CrMnAl4 (space group P4/mmm) was studied in r²SCAN with spin–orbit coupling, where its local orbital moment on Cr for spin quantisation along the c axis equals 0.002 μB, its local orbital moment on Mn for spin quantisation along the c axis equals 0.021 μB, its m_orb(Cr) for M ∥ a equals 0.003 μB and its m_orb(Mn) for M ∥ a equals 0.024 μB. Within r²SCAN+rVV10, CsZnAuS2 (space group Cmme, no. 67) is found to have a principal EFG component Vzz at the Au site of -49.9 ×10²¹ V/m², an EFG asymmetry (Au) of 0.59, a magnitude of CQ(Au) of 660 MHz and a highest nuclear quadrupole resonance frequency of gold of 348 MHz. Within GW (G0W0@r²SCAN), YZn3N3 (space group P63/mmc) is found to have a theoretical direct band gap of 2.02 eV, a theoretical electronic band gap Eg with SOC included of 2.00 eV and a theoretical direct gap Eg,dir with spin-orbit coupling included of 2.00 eV. The 193Ir Mössbauer spectrum of V2IrSi2 (space group P4/mbm, no. 127) was studied in DFT-r2SCAN, where its Mössbauer quadrupole splitting of iridium equals 1.19 mm/s, its principal EFG component Vzz at the Ir site equals 7.71 ×10²¹ V/m² and its EFG asymmetry (Ir) equals 0.00. Ac3ZnFe2O9 (space group P-3m1, no. 164) was studied in DFT-r2SCAN, where its Weiss constant θ equals 226 K. A pair made of arsenic-site carbon and boron-site beryllium in cubic boron arsenide was studied in DFT-HSE06, where its magnetic moment (q = 0) equals 0 μB. P63/mmc Tm(0001) on R-3c GaF3(0001) was studied in r²SCAN+rVV10 with HSE06 band edges (remark: this method failed a lab check: a barrier's change between two metals on one substrate; 4f levels left out), where its n-type Schottky barrier equals 0.23 eV. Within HSE06 with spin–orbit coupling, BaSr3Bi2O (space group I4mm, no. 107) is found to have a Sa (undoped, 300 K) of 118 uV/K and an intrinsic Seebeck coefficient along the c axis at 300 K of -1030 uV/K. Bismuth-site tin in Bi2GeO5 (space group Cmc2_1, no. 36) (Δμ at the growth limit of lowest defect ΔHf) was studied in r²SCAN with HSE06 band edges, where its formation energy (charge +1, Fermi level at VBM) equals -0.48 eV. BiU2O2 (space group I4/mmm, no. 139) was studied in DFT-r2SCAN, where its formation energy from the elements equals -2.44 eV/atom. Within G0W0@r²SCAN, monoclinic Cu2GeS3 (space group Cc) (on the r2SCAN structure) is found to have a theoretical VBM–CBM gap of 1.02 eV. Measurements on it find a band gap of 1.59 eV (exciton photoluminescence). Within DFT-r2SCAN, ZrFe4B4 (space group P4_2/nmc, no. 137) is found to have an energy of the most stable non-altermagnetic spin configuration with respect to the most stable altermagnetic one of 0.3 meV per magnetic atom. The 197Au Mössbauer spectrum of FrAuGa (space group Cmce, no. 64) was studied in DFT-r2SCAN, where its Mössbauer quadrupole splitting of gold equals -5.33 mm/s, its principal EFG component Vzz at the Au site equals -50.0 ×10²¹ V/m² and its EFG asymmetry (Au) equals 0.18. Within r²SCAN with HSE06 band edges, barium-site lanthanum in Ba4Ti3O10 (space group Fmm2, no. 42) (growth environment most conducive to this defect, lattice site 8c (0, 0.07, 0)) (remark: further charges may be stable) is found to have a formation energy (charge +1, Fermi level at VBM) of -3.39 eV. Within DFT-r2SCAN, Ca5Sn2Bi (space group I4/mcm) is found to have a V/N of 31.8 Å3/atom. Within DFT-r2SCAN, TiPd6Au (space group P4/mmm, no. 123) is found to have a magnitude of CQ(Au) of 38.4 MHz and a highest nuclear quadrupole resonance frequency of gold of 19.2 MHz. Li5Ni3Co2O10 (space group P-1, no. 2) was studied in r²SCAN+U shifted to the HSE06 gap, where its refractive index at a wavelength of 589 nm equals 2.22. Cu2ZnSnTe2Se2 (space group C2, no. 5) was studied in r²SCAN+rVV10, where its r.m.s. amplitude of vibration of tin parallel to the a axis at 298 K equals 0.102 Å, its b-axis RMS displacement of Sn at 298 K equals 0.104 Å, its √⟨u_c²⟩ of Sn at 298 K equals 0.104 Å, its r.m.s. amplitude of vibration of tellurium parallel to the a axis at 298 K equals 0.104 Å, its b-axis RMS displacement of Te at 298 K equals 0.105 Å and its √⟨u_c²⟩ of Te at 298 K equals 0.106 Å. Within r²SCAN with HSE06 band edges, interstitial Ti in TiSn7O16 (space group Immm) is found to have a ΔEb (classical, nonradiative hole capture, q = +3) of 0.29 eV. BaGeB2Se6 (space group P1, no. 1) was studied in DFT-r2SCAN, where its r.m.s. amplitude of vibration of barium parallel to the a axis at 298 K equals 0.123 Å, its b-axis RMS displacement of Ba at 298 K equals 0.137 Å, its √⟨u_c²⟩ of Ba at 298 K equals 0.134 Å, its r.m.s. amplitude of vibration of germanium parallel to the a axis at 298 K equals 0.096 Å, its b-axis RMS displacement of Ge at 298 K equals 0.094 Å and its √⟨u_c²⟩ of Ge at 298 K equals 0.087 Å. Tin-site aluminum in ordered Sn0.875Ge0.125O2 (space group Immm, no. 71) (Wyckoff 2a (0, 0, 0), at the chemical potential limit that most favors the defect) was studied in r²SCAN with HSE06 band edges (remark: further charges may be stable), where its formation energy with the Fermi level at midgap equals 1.62 eV. Within r²SCAN+U, YMn3(BO3)4 (space group R3, no. 146) is found to have a √⟨u_c²⟩ of Y at 298 K of 0.071 Å, a root-mean-square displacement of yttrium perpendicular to the c axis at 298 K of 0.073 Å, a √⟨u_c²⟩ of Mn at 298 K of 0.067 Å, a root-mean-square displacement of manganese perpendicular to the c axis at 298 K of 0.064 Å, a √⟨u_c²⟩ of B at 298 K of 0.085 Å and a root-mean-square displacement of boron perpendicular to the c axis at 298 K of 0.068 Å. Within r²SCAN+rVV10, ZnGeAs2 (101)/AgInS2 (101), fit 2 is found to have an interface dipole energy of -0.73 eV. NH4Fe(HAsO4)2 (space group P-1, no. 2) was studied in r²SCAN with spin–orbit coupling, where its magnetocrystalline anisotropy constant equals 0.032 MJ/m³ and its magnetic anisotropy energy (MAE) equals 0.036 meV per magnetic atom. Within r²SCAN+rVV10, zirconium tungsten molybdate (space group P3m1, no. 156) is found to have a slope of Eg versus pressure of -35.6 meV/GPa, a theoretical band gap volume deformation potential of 0.13 eV, a theoretical change in the smallest direct energy gap per unit volumetric strain of 0.13 eV and a bulk modulus −V(∂P/∂V) of 3.6 GPa. Indium-site iron in tetragonal indium sulfide (Wyckoff site 16h, x = 0, y = 0.02, z = 0.67) was studied in r²SCAN with HSE06 band edges, where its number of unpaired spins in charge state -1 equals 4. Within r²SCAN with spin–orbit coupling, Y2Ni16Al (space group R3m, no. 160) is found to have a magnetocrystalline anisotropy constant of 0.57 MJ/m³, a magnetic anisotropy energy (MAE) of 0.052 meV per magnetic atom, an anisotropy field Ba of 4.5 T, a dimensionless magnetic hardness (κ) of 2.66 and an upper limit of the energy product of 20 kJ/m³. Within DFT-r2SCAN, ZnSc2GeO6 (space group R3) is found to have an effective mass of the hole polaron of 5.2 m0. Within HSE06 with spin–orbit coupling, electrons in β-K2Te2 (space group P63/mmc) is found to have a maximum S²σ/τ at 600 K of 8.8 ×10¹⁰ W/(m K² s) and a maximum S²σ/τ at 900 K of 18 ×10¹⁰ W/(m K² s). Within DFT-r2SCAN, NiPt6Al (space group Fmmm) is found to have an EFG asymmetry (Ni) of 0.50. Sr on La's site next to Sr on La's site in rhombohedral LaAlO3 (space group R-3c) was studied in DFT-HSE06 (remark: the host may rearrange around Sr_La–Sr_La(+2)), where its pair binding energy ((Sr_La-Sr_La)⁺² formed from Sr_La⁺¹ + Sr_La⁺¹, isolated defects minus complex) equals 0.20 eV. Within DFT-r2SCAN, the 197Au Mössbauer spectrum of LaScAu2 (space group P4/mmm, no. 123) is found to have a Mössbauer quadrupole splitting of gold of -2.00 mm/s, a principal EFG component Vzz at the Au site of -18.8 ×10²¹ V/m² and an EFG asymmetry (Au) of 0.00.